PET-OMAD-S (machine-learned potential) gives Na$_{4}$HgTl$_{3}$ in P$\bar{4}$m2 a lowest optical phonon at the zone centre (negative if imaginary) of 15.33 cm⁻¹.

vdW-DF-C09 gives GeTi2O6 in C222 an electron effective mass of 2.98 electron masses.

PET-MAD-S 1.6 (machine-learned potential) gives Hg$_{5}$S$_{4}$Se in I$\bar{4}$m2 a lowest optical phonon at the zone centre (negative if imaginary) of 18.81 cm⁻¹.

PBE predicts that ReSTe in F-43m has a volume of 22 Å³ per atom. In experiments on it, the volume is 21.11 Å³/atom (296 K, diffraction).

PBEsol gives Sc6ZnInC2 in P4/mmm a volume of 18 Å³ per atom.

MACE-MPA-0 (machine-learned potential) predicts that YSc$_{4}$In$_{3}$N$_{8}$ in Pm (-2% biaxial strain in the (001) plane) has a volume of 12 Å³ per atom.

LDA gives SnSiO4 in Cmmm (-2% biaxial strain in the (001) plane) a volume of 9 Å³ per atom.

HSE03 gives Ga$_{2}$NCl in P$\bar{6}$m2 a computed smallest direct gap of 0.912 eV.

r²SCAN+D3(BJ) predicts that Cd$_{3}$Al$_{2}$Ge$_{3}$C$_{2}$ in P$\bar{6}$m2 (at 3 GPa) has a density of states within about 0.2 eV of the Fermi level of 0.396 states/eV per atom.

PBE+U gives V$_{4}$CdO$_{8}$ in C2/m a lattice constant a of 10.51 Å, a lattice constant b of 5.923 Å, a lattice constant c of 6.568 Å and a β of the conventional cell of 122.7 °.

revTPSS predicts that Al$_{3}$B$_{5}$N$_{8}$ in P3m1 has a density of states within about 0.4 eV of the Fermi level of 0.172 states/eV per atom.

PBEsol predicts that Cu2ZnSnO4 in P-3m1 (at 2 GPa) has a density of states within about 0.2 eV of the Fermi level of 0.554 states/eV per atom and a largest spin moment on one atom of 0.003 μB.